Al$_{3}$As$_{2}$GaPSb [Pm, monoclinic] by HISS -> calculated E$_{gap}$ 1.33 eV
Ba$_{2}$FInO$_{3}$ [P4/nmm, tetragonal], ε$_{biax}$ = +1% in the (001) plane by evGW@r²SCAN -> calculated E$_{gap}$ 4.18 eV; vs measured: unstrained Ba2FInO3 (P4/nmm): band gap 4.28 eV (powder, diffuse reflectance)
AgCl$_{6}$Na$_{2}$Y [R3, rhombohedral] by SOGGA11-X -> calculated E$_{gap}$ 7.30 eV
O$_{4}$SbSc [Cmmm, orthorhombic] by WC -> calculated E$_{gap}$ 1.38 eV